Q: What does DFT-HSE06 give for stannous oxalate in No. 15?
A: The computed max. energy gap near EF is 3.810 eV and the computed energy separation between the highest filled and lowest empty states is 3.810 eV.

Task: estimate the EV93 result for TiC2O6 in No. 14.
Answer: computed max. energy gap near EF 1.986 eV and computed energy separation between the highest filled and lowest empty states 1.986 eV

Task: estimate the DD-RSH-CAM result for BaSn2F5I in No. 51.
Answer: computed max. energy gap near EF 4.260 eV and computed energy separation between the highest filled and lowest empty states 4.260 eV

Task: estimate the B1WC result for Se substituting for O (site 3 of 4) in Ba2WO5 in No. 62 (on 1 of 20 sublattice sites).
Answer: computed max. energy gap near EF 2.944 eV and computed energy separation between the highest filled and lowest empty states 2.944 eV
Experimentally, undoped Ba2WO5 (Pnma) has a band gap of 3.9 eV (powder, UV-vis diffuse reflectance).

Q: What does DFT-r2SCAN give for Cr substituting for Ge in chalcopyrite zinc germanium arsenide (on 1 of 8 sublattice sites)?
A: The computed max. energy gap near EF is 0.332 eV and the computed energy separation between the highest filled and lowest empty states is 0.332 eV.
In experiments on undoped ZnGeAs2 (chalcopyrite, I-42d), the band gap is 1.15 eV (at Γ).

Task: estimate the DFT (LDA) result for S substituting for O (site 4 of 4) in La2ZnO4 in No. 12 (with 2.5% sulfur).
Answer: computed max. energy gap near EF 2.814 eV and computed energy separation between the highest filled and lowest empty states 2.814 eV

Q: What does DD-r2SCANH give for Co substituting for Cu (site 2 of 3) in Ag3Cu3P2S8 in P1 (1 in 6)?
A: The computed max. energy gap near EF is 1.975 eV, the computed energy separation between the highest filled and lowest empty states is 1.975 eV, the net spin magnetic moment per cell is 2 Bohr magnetons and the highest spin magnetic moment among all atomic sites is 1.865 Bohr magnetons.
Measurements on undoped Ag1.5Cu1.5PS4 (alloy, Pmn21) find a band gap of 2.37 eV (diffuse reflectance).

Task: estimate the DFT-HSE06 result for a neutral native O interstitial in cubic cerium(IV) oxide (48 atoms/cell).
Answer: computed max. energy gap near EF 3.421 eV and computed energy separation between the highest filled and lowest empty states 3.421 eV
Experiment gives undoped CeO2 (fluorite, Fm-3m) a band gap of 3.2 eV (single crystal, UV-visible absorption).

Q: What does DFT-r2SCAN give for RbMnO6I in No. 149?
A: The computed max. energy gap near EF is 1.881 eV and the computed energy separation between the highest filled and lowest empty states is 1.881 eV.

Task: estimate the DFT-HSE06 result for LuPb2SbO6 in No. 12.
Answer: computed max. energy gap near EF 3.444 eV and computed energy separation between the highest filled and lowest empty states 3.444 eV

Task: estimate the DFT-HSE06 result for Ge substituting for Ga in ordered Ga0.25Al0.75N in No. 4 (on 1 of 4 sublattice sites).
Answer: computed max. energy gap near EF 4.295 eV and computed energy separation between the highest filled and lowest empty states 0.000 eV
As measured, Ga0.25Al0.75N (alloy, wurtzite, P63mc) has a band gap of 5.25 eV (film, 300 K, deep-UV photoluminescence).

Q: What does CAM-B3LYP give for zinc-blende Si0.5Ge0.5?
A: The computed max. energy gap near EF is 4.040 eV and the computed energy separation between the highest filled and lowest empty states is 4.040 eV.
When Si0.5Ge0.5 (alloy, amorphous) is measured, the optical gap is 1.45 eV (film, hydrogenated a-Si,Ge:H, about 50 at.% Ge, glow discharge, Tauc plot).

Q: What does MS1 give for Bi substituting for Mg in magnesium orthosilicate in No. 227 (with 6.25% bismuth)?
A: The computed max. energy gap near EF is 2.340 eV and the computed energy separation between the highest filled and lowest empty states is 1.007 eV.
As measured, undoped Mg2SiO4 (forsterite, Pnma) has a band gap of 8.7 eV (300 K, normal-incidence specular reflectance).

Q: What does DFT-HSE06 give for Sb substituting for P in Rb2K2HgP2 in No. 166 (on 1 of 8 sublattice sites)?
A: The computed max. energy gap near EF is 1.459 eV and the computed energy separation between the highest filled and lowest empty states is 1.459 eV.

Q: What does HISS give for a neutral Al vacancy (site 2 of 4) in InAl4P4As in Imm2 (30-atom cell) (remark: doubtful: the moment doesn't fit the electron count, so bands are partly filled on this k-mesh)?
A: The computed max. energy gap near EF is 0.770 eV, the computed energy separation between the highest filled and lowest empty states is 0.000 eV, the net spin magnetic moment per cell is 2 Bohr magnetons and the highest spin magnetic moment among all atomic sites is 0.444 Bohr magnetons.

Task: estimate the DD-RSH-CAM result for reidite (zirconium orthosilicate).
Answer: computed max. energy gap near EF 7.567 eV and computed energy separation between the highest filled and lowest empty states 7.567 eV
Measurements on ZrSiO4 (phase not stated) find a band gap of 6.5 eV (approximate).

Q: What does rVV10 give for Hg substituting for Ga (site 1 of 3) in m-gallium(II) telluride (with 8.33% mercury)?
A: The computed max. energy gap near EF is 0.284 eV and the computed energy separation between the highest filled and lowest empty states is 0.000 eV.
Experiment gives undoped GaTe (layered, C2/m) a band gap of 1.8 eV (0 K).

Q: What does DFT-PBEsol give for Hf substituting for Sc in ordered Sc0.5In0.25Al0.25N in No. 65 (on 1 of 8 sublattice sites)?
A: The computed max. energy gap near EF is 0.820 eV and the computed energy separation between the highest filled and lowest empty states is 0.000 eV.

Q: What does r2SCAN+D4 give for an ultrathin sheet of cadmium(II) iodide?
A: The computed max. energy gap near EF is 2.947 eV and the computed energy separation between the highest filled and lowest empty states is 2.947 eV.

Q: What does DFT-PBEsol give for a neutral vacancy on the Cl sublattice in cesium hexachlorostannate(IV) in No. 164 (27 atoms/cell)?
A: The computed max. energy gap near EF is 1.718 eV and the computed energy separation between the highest filled and lowest empty states is 0.201 eV.
In experiments on undoped Cs2SnCl6 (Fm-3m), the optical gap is 4.39 eV (powder, UV-vis absorption edge).

Task: estimate the AM05 result for a neutral vacancy on the Se sublattice (site 1 of 3) in Zn3Se2Te in No. 21 (24 atoms/cell).
Answer: computed max. energy gap near EF 1.364 eV and computed energy separation between the highest filled and lowest empty states 1.364 eV

Q: What does r2SCAN+D4 give for a neutral Se interstitial in InGa5Se5S in Cm (36-atom cell)?
A: The computed max. energy gap near EF is 1.405 eV and the computed energy separation between the highest filled and lowest empty states is 1.405 eV.

Q: What does DFT-HSE06 give for Te substituting for As (site 1 of 2) in Al3As2Sb in No. 186 (on 1 of 16 sublattice sites)?
A: The computed max. energy gap near EF is 1.066 eV and the computed energy separation between the highest filled and lowest empty states is 0.000 eV.

Task: estimate the DFT-HSE06 result for a neutral vacancy on the Se sublattice (site 2 of 2) in Pb3S2Se in No. 8 (36 atoms/cell).
Answer: computed max. energy gap near EF 0.642 eV and computed energy separation between the highest filled and lowest empty states 0.226 eV